NaNbTe2 [P21/m] / r²SCAN+rVV10 / volume: 25.1 Å^3/atom
indium arsenide (InAs), (110) surface / r²SCAN / adsorption energy of intact CH4 (r²SCAN): -0.10 eV
Zn2TiO4 [P4122] / HSE / volume: 10.8 Å^3/atom; vs measured: volume = 10.81 Å³/atom (diffraction)
Fe2CoSn(010) surface [#63] / r²SCAN / surface energy γ: 1.11 J m⁻²
Th3(BO3)4 [#220] / r²SCAN / net spin moment: 0.00 μ_B/atom
Na28Li4Cu [#99], non-spin-polarized / r²SCAN / E_f: 0.05 eV atom⁻¹
MnO [I-4m2], (112) surface / r²SCAN / surface energy γ: 1.09 J m⁻²
CuNiO2 [#12] / r²SCAN+U+rVV10 / largest local moment: 1.65 Bohr magnetons / μ_0M: 0.00 T / energy by which FM order is favored over the best competing order: -106 meV per magnetic atom
Na2Li2Ru7Ga2Al6(001) surface [#129] / r²SCAN+rVV10 / surface energy γ: 0.28 J m⁻²
PbAs2O6 [#162] / HSE / minimum vertical separation between the two lowest conduction bands near the CBM (HSE06, up to 5 eV): 1.60 eV
Hf3TaWSi3N [P-6c2] / r²SCAN / net spin moment: 0.00 μ_B/atom
CrGaB [#63] / r²SCAN / volume: 10.2 Å^3/atom
Hf2Zr4Fe9Co3 [#164] / r²SCAN / E_f: -0.22 eV atom⁻¹
Ba2YRe2Co2Si4(001) surface [#119] / r²SCAN / work function Φ: 2.41 eV
Ru2Nb3O10(110) surface [#33] / r²SCAN / work function Φ: 5.15 eV
HfTi2AlN(010) surface [#63] / r²SCAN / work function Φ: 4.85 eV